- Li2TaNbO6 [R-3]: HSE06@PBE theoretical Eg^dir 4.944 eV
- MoSn2 [P6222], -0.8% biaxial strain in the (0001) plane: GGA-PBEsol strain energy per atom 2.039 meV/atom, half-trace of the in-plane stress tensor (compression negative) -2.178 GPa
- lithium thiogallate [P3m1]: DFT-LDA lowest optical-branch frequency at the BZ center (negative for an imaginary mode) 75.70 1/cm
- Nb3Cr8Al [R3m]: GGA-PBE theoretical gap between occupied and unoccupied bands at the sampled k-points (may overestimate the band gap, reported as 0 below 0.1 eV) 0.00 eV
- rhombohedral cesium germanium iodide: GGA-PBEsol compression modulus 16 GPa
- diamond-cubic germanium [Fd3̄m]: GGA-PBEsol atomic volume 23 Å^3/atom; vs observed: volume = 22.64 Å³/atom (298 K, diffraction)
- Cs₂TiGe₃O₉ [P6₃/m], +1.5% biaxial strain in the (0001) plane: PET-MAD-S 1.6 (machine-learned potential) atomic volume 16 Å^3/atom; vs observed: unstrained Cs2TiGe3O9 (P63/m): volume = 15.46 Å³/atom (diffraction)
- Zr2W3N5 [I4/mmm]: GGA-PBEsol atomic volume 11 Å^3/atom
- filled skutterudite LaFe₄P₁₂, -1% biaxial strain in the (001) plane: GGA-PBEsol (remark: doubtful) DOS within ~0.4 eV of EF 0.283 states/eV per atom
- GeBi2Te4 [R-3m]: HSE06 hybrid DFT theoretical Eg^dir 0.860 eV; vs observed: band gap = 0.18 eV
- NiCoIn [P6₃/mmc], at 12 GPa: GGA-PBE a 4.240 Å, lattice parameter c 5.039 Å, crystal density 9.840 g/cm3, average distance from each atom to its closest neighbor 2.472 Å, shortest In nearest-neighbour distance 2.448 Å, longest center-to-vertex distance in the In coordination polyhedron 2.753 Å
- GaAs [P63/mmc]: PET-OMat-S (machine-learned potential) atomic volume 20 Å^3/atom; vs observed: GaAs (F-43m): volume = 22.59 Å³/atom (diffraction)
- MgZnHfSnO6 [R3], +1.2% uniaxial strain along [0001]: r2SCAN meta-GGA a 5.232 Å, lattice parameter c 14.40 Å, crystal density 7.047 g/cm3, average distance from each atom to its closest neighbor 2.014 Å, shortest Mg nearest-neighbour distance 2.029 Å, longest center-to-vertex distance in the Mg coordination polyhedron 2.181 Å
- Cd4HfSnO8 [P2/m], -0.5% biaxial strain in the (010) plane: GGA-PBE a 5.583 Å, unit-cell edge length b 3.250 Å, lattice parameter c 10.24 Å, crystal density 7.819 g/cm3, average distance from each atom to its closest neighbor 2.149 Å, shortest Cd nearest-neighbour distance 2.253 Å
- gallium selenide, ultrathin sheet: GGA-PBEsol lowest optical-branch frequency at the BZ center (negative for an imaginary mode) 54.38 1/cm
- B₅P₃As₂ [R3m]: DFT-LDA (remark: without LO-TO splitting) highest optical phonon frequency at Γ 811 1/cm
- Sc₅GaN₆ [P2/m]: SevenNet-l3i5+D3(BJ) (machine-learned potential) (remark: without LO-TO splitting) highest optical phonon frequency at Γ 688 1/cm
- Hf₂Pt₂Se₃S₅, ultrathin sheet, +1.5% biaxial strain in its plane: PET-MAD-S 1.6+D3(BJ) (machine-learned potential) strain energy per atom 3.166 meV/atom, average in-plane stress (tensile positive) 0.932 N/m
- TiAl₅ [P3̄m1]: GGA-PBEsol DOS within ~0.4 eV of EF 0.536 states/eV per atom
- FeTeSe [Pmn2₁]: GGA-PBEsol (remark: doubtful: the gap is so narrow that the bands may be crossed or inverted) theoretical band gap 0.1 eV
- Ba2ZrTiO6 [I4/mmm]: GGA-PBEsol formation energy per atom -3.3 eV atom⁻¹
- ZrSi₄CGe₄ [R3m]: PET-OMat-S (machine-learned potential) (remark: doubtful: it includes the strain energy of another functional's geometry) formation energy per atom 0.2 eV atom⁻¹
- HfTaPd₂Si₄ [Pm], -1% biaxial strain in the (100) plane: r2SCAN meta-GGA DOS within ~0.2 eV of EF 0.303 states/eV per atom, strain energy per atom 2.402 meV/atom, half-trace of the in-plane stress tensor (compression negative) -2.414 GPa
- TiVSiGe [Pmm2], +1.2% biaxial strain in the (001) plane: GGA-PBE atomic volume 15 Å^3/atom